How well do first-principles methods describe Nb3Se12I (P4/mnc)?

Volume
- calculated, r2SCAN: 28.52 Å³/atom
- calculated, PBEsol: 26.29 Å³/atom
- calculated, PET-OMat-S (machine-learned potential): 29.46 Å³/atom
- calculated, HISS: 28.52 Å³/atom
- measured: 26.91 Å³/atom (diffraction)

Lattice constant a
- calculated, PBEsol: 9.402 Å
- measured: 9.489 Å (tetragonal)

Lattice constant c
- calculated, PBEsol: 19.03 Å
- measured: 19.13 Å (diffraction)
- measured: 19.132 Å (experimental cell quoted from earlier structure determination)